Computed values

DFT (LDA) predicts that tetragonal Ir5Ag4 [I4/mmm, #139] (remark: doubtful: it includes the strain energy of another functional's geometry) has an enthalpy of formation of 0.13 eV atom⁻¹.
optB88-vdW predicts that Rb2I3BrF2 [Cmcm] (Amm2 order with 50% unlike pairs) has a hole effective mass (harmonic mean over directions) of 1.398 m_0.
HISS predicts that C10H8As3O6V [C2] has a calculated direct band gap of 2.849 eV.
PBEsol+U predicts that rhombohedral nickel oxide [R-3m, #166] (+1.5% uniaxial strain along [1-100]) has a net spin moment of 0.00 μ_B/atom.
DFT-r2SCAN predicts that orthorhombic SnGaZnAs3 [Imm2, #44] has a VRH shear modulus G of 37.73 GPa, a Young's modulus E in the Hill approximation of 94.69 GPa, a ν (Hill average) of 0.255, a polycrystalline longitudinal sound velocity of 4.609 km s⁻¹ and a shear sound speed (polycrystalline) of 2.643 km s⁻¹.
RPA@r2SCAN gives orthorhombic MoNb3N3 [Immm, #71] an enthalpy of formation of -0.91 eV atom⁻¹.
DFT-PBEsol gives La2CoPt3Ge4 [P-4m2] (spins alternating (110) planes) a net spin moment of 0.00 μ_B/atom.
HISS gives tetragonal IrLi4O4 [I4/m, #87] (remark: not the ground state) a net spin moment of 0.33 μ_B/atom.
PET-OMat-S (machine-learned potential) gives orthorhombic Al6Co5 [Immm, #71] (remark: without LO-TO splitting) an ω_max(Γ) of 393 cm⁻¹.
revPBE0 predicts that orthorhombic MnCdSSe [Pmm2, #25] (spins alternating (010) planes) has a net spin moment of 0.00 μ_B/atom.
PET-OMat-S (machine-learned potential) gives tetragonal Pt3BaB [P4mm, #99] a VRH shear modulus G of 43.02 GPa, a Young's modulus E in the Hill approximation of 116.5 GPa, a c11 of 171.3 GPa, a c12 of 130.0 GPa, a c13 of 101.8 GPa and a c33 of 185.3 GPa.
DFT-r2SCAN predicts that orthorhombic TcUC2 [Pnma, #62] (+3% shear strain between [001] and [100]) has a density of electronic states g(E) within roughly 0.4 eV on either side of the Fermi level of 1.183 states/eV per atom, an E_strained − E_unstrained of 3.825 meV/atom and a stress in shear of 3.548 GPa.
DD-r2SCANH predicts that 4H-tin disulfide (+1% uniaxial strain along [11-20]) has a calculated direct band gap of 2.781 eV and a median optical transition energy of 6.856 eV. In experiments on unstrained SnS2 (P-3m1), the smallest direct gap is 2.88 eV (optical measurement).
DFT-r2SCAN predicts that tetragonal Cd2GeSiN4 [I-42m, #121] (+1.5% biaxial strain in the (001) plane) has a strain perpendicular to the (001) plane of -1.304 %.
rev-vdW-DF2 predicts that As2O3 [R3m] (-2% uniaxial strain along [1-100]) (remark: doubtful: it relaxed to a cell whose proportions differ from the given one's by over 8%) has a volume per atom of 17.8 Å3/atom. In the lab, unstrained As2O3 (P21/c) shows a volume of 15.30 Å³/atom (diffraction).
SCAN gives ZrTiTa2N4 [Pmm2] (+2% biaxial strain in the (001) plane) a volume per atom of 10.9 Å3/atom.
DFT-PBEsol predicts that tetragonal Pb2ZnBeAs4 [I-42m, #121] has a R at 589 nm of 42.40 %, a n(589 nm) of 3.447, an extinction coefficient κ (λ = 589 nm) of 2.041, a n(193 nm) of 0.981 and an extinction coefficient κ (λ = 193 nm) of 2.202.
MS-B86bl gives rutile nickel fluoride [P42/mnm, #136] (remark: not the ground state) a net spin moment of 0.67 μ_B/atom.
vdW-DF2 gives orthorhombic dicobalt boride [Fddd, #70] (spins ferromagnetic) (remark: doubtful: it includes the strain energy of another functional's geometry) an enthalpy of formation of -0.05 eV atom⁻¹.
DFT-HSE06 predicts that cubic scandium dodecaboride has a density of electronic states g(E) within roughly 0.4 eV on either side of the Fermi level of 0.066 states/eV per atom.
PBEsol+SOC predicts that MnAl [P4/mmm] (-2.25% uniaxial strain along [001], other dimensions held) has a net spin moment of 1.11 μ_B/atom.
DFT-HSE06 predicts that MnP-type palladium monosilicide [Pnma, #62] (at 4.5 GPa) has a calculated energy band gap of 0.00 eV. Experiment gives PdSi (B31, Pnma) at ambient pressure a band gap of 0 eV (a metal, no gap).
DFT-r2SCAN predicts that monoclinic BiHfCa2O6 [P21/c, #14] has a calculated energy band gap of 0.00 eV.
PET-OMAD-S (machine-learned potential) gives Ga2AlB2P5 [R3m] an incompressibility of 101 GPa.